Calculated properties

When CaGeO3 perovskite (space group Pnma) (+1% uniaxial strain along [001]) is calculated with SevenNet-l3i5 (machine-learned potential), the average volume per atom is 10.9 Å^3/atom. In experiments on unstrained CaGeO3 (Pnma), the volume is 10.32 Å³/atom (diffraction).
We ran HSE06 on monoclinic B$_{2}$CdO$_{6}$Sr$_{2}$ (space group #12) and found that its mean interatomic distance between strontium and its 9 nearest neighbouring atoms is 2.692 Å.
We ran LDA on tetragonal CoCu$_{2}$S$_{4}$Si (space group #121) (remark: not the ground state) and found that its density of electronic states g(E) within roughly 0.2 eV on either side of the Fermi level is 0.532 states/eV per atom, its spin polarization ratio near the Fermi energy is -60.10 % and its max. atomic spin moment m$_{s}$ is 2.024 μB.
When tetragonal GeO$_{2}$ (germanium dioxide) (space group #87) is calculated with r2SCAN, the a is 9.753 Å, the c-axis lattice parameter is 2.864 Å, the mass per unit volume is 5.102 g/cm^3 and the average nearest-neighbor distance is 1.875 Å. Experimentally, GeO2 (phase not stated) has a density of 4.228 g/cm³ (given as specific gravity).
When trigonal HfS$_{3}$Se$_{3}$Ti$_{2}$ (space group #156) is calculated with r²SCAN+D3(BJ), the average volume per atom is 21.6 Å^3/atom.
When hexagonal AgRbS (space group #194) is calculated with GAM, the average volume per atom is 29.2 Å^3/atom.
When tetragonal MgK2SiTe4 (space group I-4) is calculated with PET-MAD-S 1.6 (machine-learned potential) (remark: without LO-TO splitting), the top zone-centre optical mode is 351 cm^-1.
We ran r2SCAN on trigonal Ge$_{2}$SbScSe$_{5}$ (space group #156) and found that its density of electronic states g(E) within roughly 0.2 eV on either side of the Fermi level is 0.164 states/eV per atom.
When Ba2Sb2O2Te3 (space group C2/m) is calculated with PBEsol, the computed energy gap is 0.73 eV.
We ran HSE06 on Fr2CuAgTiSe4 (space group C222) (on the lattice of Fr2CuAgTiTe4) (remark: without LO-TO splitting) and found that its top zone-centre optical mode is 323 cm^-1.
We ran MS1 on Mg2HfZrN4 (space group P2/m) (+1.2% biaxial strain in the (010) plane) and found that its strain energy E$_{s}$ is 3.929 meV atom⁻¹ and its average in-plane normal stress (+ tensile, − compressive) is 5.164 GPa.
When rhombohedral ZrSe$_{2}$ (zirconium diselenide) (space group #166) (P = 2 GPa) is calculated with LDA, the average volume per atom is 23.7 Å^3/atom.